Task: estimate the PET-OMat-S (machine-learned potential) result for Zr2CSb (R-3m).
Answer: G_VRH 40.03 GPa, E_VRH 108.4 GPa, elastic stiffness c11 181.5 GPa, elastic stiffness c12 92.97 GPa, elastic stiffness c13 96.73 GPa and elastic stiffness c33 175.5 GPa

Task: estimate the PET-MAD-S 1.6 (machine-learned potential) result for Sr3MgN (Pm-3m).
Answer: G_VRH 22.70 GPa, E_VRH 56.19 GPa, elastic stiffness c11 69.80 GPa, elastic stiffness c12 18.67 GPa, elastic stiffness c44 20.96 GPa and Poisson's ratio (Voigt–Reuss–Hill average) 0.238

Q: What does SevenNet-l3i5 (machine-learned potential) give for PtPb3SeTe3 (No. 160) (remark: doubtful: it relaxed to a cell whose proportions differ from the given one's by over 8%)?
A: The G_VRH is 18.87 GPa, the E_VRH is 50.04 GPa, the elastic stiffness c11 is 74.19 GPa, the elastic stiffness c12 is 31.72 GPa, the elastic stiffness c13 is 38.87 GPa and the elastic stiffness c33 is 63.00 GPa.

Task: estimate the MACE-MPA-0 (machine-learned potential) result for CsCa4P2As (No. 123).
Answer: G_VRH 7.46 GPa, E_VRH 19.99 GPa, elastic stiffness c11 46.68 GPa, elastic stiffness c12 18.04 GPa, elastic stiffness c13 7.37 GPa and elastic stiffness c33 34.38 GPa

Task: estimate the DFT (PBEsol) result for GdSbO4 (No. 13).
Answer: G_VRH 71.20 GPa, E_VRH 180.5 GPa, maximum local spin moment 6.855 μ_B, Poisson's ratio (Voigt–Reuss–Hill average) 0.268, polycrystalline longitudinal elastic wave velocity vl 5.497 km/s and vt (polycrystal) 3.096 km/s

Q: What does SG4 give for In5GaP4Sb2 (No. 21)?
A: The G_VRH is 26.17 GPa, the E_VRH is 68.38 GPa, the Poisson's ratio (Voigt–Reuss–Hill average) is 0.307, the empirical-model Hv is 3.951 GPa, the polycrystalline longitudinal elastic wave velocity vl is 4.258 km/s and the vt (polycrystal) is 2.249 km/s.

Q: What does DFT (PBEsol) give for AlB4N5 (No. 44)?
A: The G_VRH is 266.9 GPa, the E_VRH is 630.7 GPa, the Poisson's ratio (Voigt–Reuss–Hill average) is 0.182, the empirical-model Hv is 40.30 GPa and the polycrystalline longitudinal elastic wave velocity vl is 14.04 km/s.

Q: What does EAM (force field) give for MoNi5 (No. 189)?
A: The G_VRH is 48.53 GPa, the E_VRH is 131.5 GPa, the elastic stiffness c11 is 245.5 GPa, the elastic stiffness c12 is 159.9 GPa, the elastic stiffness c13 is 74.05 GPa and the elastic stiffness c33 is 258.4 GPa.

Q: What does Stillinger-Weber (force field) give for ordered Cd0.6Zn0.4Te (No. 119)?
A: The G_VRH is 19.85 GPa, the E_VRH is 52.14 GPa, the elastic stiffness c11 is 80.04 GPa, the elastic stiffness c12 is 27.42 GPa, the elastic stiffness c13 is 34.80 GPa and the elastic stiffness c33 is 65.93 GPa.

Task: estimate the SevenNet-0 (machine-learned potential) result for SrAg2S2 (No. 164).
Answer: G_VRH 19.13 GPa, E_VRH 51.52 GPa, elastic stiffness c11 84.28 GPa, elastic stiffness c12 41.59 GPa, elastic stiffness c13 43.23 GPa and elastic stiffness c33 79.80 GPa

Task: estimate the SevenNet-l3i5 (machine-learned potential) result for Cu2AgNi3O6 (No. 12) (remark: doubtful: the cell is unstable against strain in DFT).
Answer: G_VRH 35.19 GPa, E_VRH 97.24 GPa, Poisson's ratio (Voigt–Reuss–Hill average) 0.382, polycrystalline longitudinal elastic wave velocity vl 5.243 km/s, vt (polycrystal) 2.295 km/s and θD^el 352.3 K

Q: What does DFT (PBEsol) give for AlB2P2Sb (No. 156)?
A: The G_VRH is 73.75 GPa, the E_VRH is 180.0 GPa, the elastic stiffness c11 is 206.5 GPa, the elastic stiffness c12 is 52.90 GPa and the elastic stiffness c13 is 47.82 GPa.

Task: estimate the vdW-DF2 result for K4ZnSb2 (No. 166).
Answer: G_VRH 5.00 GPa, E_VRH 13.20 GPa, elastic stiffness c11 22.55 GPa, elastic stiffness c12 6.81 GPa and elastic stiffness c13 5.28 GPa

Q: What does EAM (force field) give for Au2Cu3 (R-3m)?
A: The G_VRH is 36.03 GPa, the E_VRH is 99.01 GPa, the elastic stiffness c11 is 193.3 GPa, the elastic stiffness c12 is 106.6 GPa, the elastic stiffness c13 is 95.08 GPa and the elastic stiffness c33 is 200.4 GPa.

Task: estimate the PET-OMAD-S (machine-learned potential) result for Ta3MoN4 (No. 187).
Answer: G_VRH 191.2 GPa, E_VRH 479.6 GPa, elastic stiffness c11 558.6 GPa, elastic stiffness c12 191.3 GPa, elastic stiffness c13 189.4 GPa and elastic stiffness c33 683.1 GPa

Q: What does SevenNet-0 (machine-learned potential) give for TaNb6In (Pm-3)?
A: The G_VRH is 50.47 GPa, the E_VRH is 136.9 GPa, the elastic stiffness c11 is 242.3 GPa, the elastic stiffness c12 is 117.7 GPa, the elastic stiffness c44 is 43.81 GPa and the Poisson's ratio (Voigt–Reuss–Hill average) is 0.357.

Q: What does PET-OMat-S (machine-learned potential) give for ZnTiN2 (No. 122)?
A: The G_VRH is 56.81 GPa, the E_VRH is 151.6 GPa, the elastic stiffness c11 is 199.5 GPa, the elastic stiffness c12 is 119.8 GPa, the elastic stiffness c13 is 130.2 GPa and the elastic stiffness c33 is 210.7 GPa.

Task: estimate the MACE-MPA-0+D3(BJ) (machine-learned potential) result for MgZnGeO4 (No. 74).
Answer: G_VRH 70.53 GPa, E_VRH 182.8 GPa, maximum phonon frequency at Γ (simulation cell) 658.8 1/cm, Poisson's ratio (Voigt–Reuss–Hill average) 0.296, polycrystalline longitudinal elastic wave velocity vl 6.907 km/s and vt (polycrystal) 3.718 km/s

Task: estimate the DFT (PBEsol) result for In4P3Sb (Pmm2).
Answer: G_VRH 28.26 GPa, E_VRH 73.04 GPa, Poisson's ratio (Voigt–Reuss–Hill average) 0.292, empirical-model Hv 4.267 GPa, polycrystalline longitudinal elastic wave velocity vl 4.350 km/s and vt (polycrystal) 2.356 km/s

When ZrO2 (P21/c) is measured, the shear modulus is 97 GPa (monoclinic, polycrystal, extrapolated to zero porosity), the Young's modulus is 244 GPa (powder, compiled measurements extrapolated to zero porosity) and the Poisson's ratio is 0.3 (monoclinic, ceramic). When ZrO2 (phase not stated) is measured, the longitudinal speed of sound is 7020 m/s (ceramic, sample density 5.70 g/cm3).
Q: What does r2SCAN meta-GGA give for monoclinic ZrO2?
A: The G_VRH is 92.15 GPa, the E_VRH is 237.5 GPa, the relative energy E_rel (reference: P42/nmc structure) is -26.86 meV atom⁻¹, the Poisson's ratio (Voigt–Reuss–Hill average) is 0.289 and the polycrystalline longitudinal elastic wave velocity vl is 7.332 km/s.

Q: What does Stillinger-Weber (force field) give for Hg3Zn3Se4Te2 (Cm)?
A: The G_VRH is 22.82 GPa, the E_VRH is 60.54 GPa, the Poisson's ratio (Voigt–Reuss–Hill average) is 0.327, the polycrystalline longitudinal elastic wave velocity vl is 3.569 km/s, the vt (polycrystal) is 1.811 km/s and the θD^el is 200.9 K.

Q: What does MACE-MPA-0 (machine-learned potential) give for Ca2AlIn3O8 (No. 6)?
A: The G_VRH is 34.25 GPa, the E_VRH is 93.43 GPa, the maximum phonon frequency at Γ (simulation cell) is 631.0 1/cm, the Poisson's ratio (Voigt–Reuss–Hill average) is 0.364, the polycrystalline longitudinal elastic wave velocity vl is 5.609 km/s and the vt (polycrystal) is 2.595 km/s.

Task: estimate the PET-OMAD-S (machine-learned potential) result for InGaAlBSb4 (No. 82).
Answer: G_VRH 30.46 GPa, E_VRH 77.54 GPa, elastic stiffness c11 86.19 GPa, elastic stiffness c12 45.97 GPa, elastic stiffness c13 41.55 GPa and elastic stiffness c33 82.07 GPa

Task: estimate the PET-OMat-S+D3(BJ) (machine-learned potential) result for La2TeSeS (No. 10).
Answer: G_VRH 13.87 GPa, E_VRH 35.77 GPa, maximum phonon frequency at Γ (simulation cell) 211.6 1/cm, energy relative to the composition-weighted average of La2Te2S and La2Se2S in their R-3m forms 4.568 meV atom⁻¹ and Poisson's ratio (Voigt–Reuss–Hill average) 0.289

Task: estimate the PET-MAD-S 1.6 (machine-learned potential) result for CdMg4S4Se (No. 160).
Answer: G_VRH 18.30 GPa, E_VRH 49.49 GPa, elastic stiffness c11 81.49 GPa, elastic stiffness c12 46.15 GPa, elastic stiffness c13 39.16 GPa and elastic stiffness c33 91.08 GPa

Task: estimate the DFT (PBEsol) result for KBC (No. 187).
Answer: G_VRH 98.85 GPa, E_VRH 234.9 GPa, elastic stiffness c11 389.6 GPa, elastic stiffness c12 69.24 GPa, elastic stiffness c13 -0.15 GPa and elastic stiffness c33 255.3 GPa

Q: What does DFT-LDA give for In3GaAsSb3 (No. 160)?
A: The G_VRH is 24.89 GPa, the E_VRH is 64.18 GPa, the elastic stiffness c11 is 86.89 GPa, the elastic stiffness c12 is 34.63 GPa, the elastic stiffness c13 is 29.31 GPa and the elastic stiffness c33 is 96.97 GPa.

Task: estimate the rVV10 result for C3BrN (No. 11).
Answer: G_VRH 7.35 GPa, E_VRH 19.08 GPa and Poisson's ratio (Voigt–Reuss–Hill average) 0.298

Q: What does PET-MAD-S 1.6 (machine-learned potential) give for half-Heusler LiAlSn (F-43m)?
A: The G_VRH is 38.56 GPa, the E_VRH is 92.09 GPa, the elastic stiffness c11 is 88.51 GPa, the elastic stiffness c12 is 31.02 GPa, the elastic stiffness c44 is 46.94 GPa and the Poisson's ratio (Voigt–Reuss–Hill average) is 0.194.

Q: What does PET-MAD-S 1.6 (machine-learned potential) give for Mg2Zn3S2Te3 (No. 160)?
A: The G_VRH is 21.52 GPa, the E_VRH is 56.28 GPa, the elastic stiffness c11 is 81.91 GPa, the elastic stiffness c12 is 32.95 GPa, the elastic stiffness c13 is 28.84 GPa and the elastic stiffness c33 is 94.53 GPa.

Q: What does DFT (PBEsol) give for FrCs3I4 (No. 65)?
A: The G_VRH is 4.36 GPa, the E_VRH is 11.43 GPa, the Poisson's ratio (Voigt–Reuss–Hill average) is 0.310, the polycrystalline longitudinal elastic wave velocity vl is 1.954 km/s and the vt (polycrystal) is 1.026 km/s.

Task: estimate the SevenNet-0 (machine-learned potential) result for MgHf4InC2 (No. 187).
Answer: G_VRH 38.86 GPa, E_VRH 103.8 GPa, elastic stiffness c11 183.8 GPa, elastic stiffness c12 77.71 GPa, elastic stiffness c13 72.24 GPa and elastic stiffness c33 142.8 GPa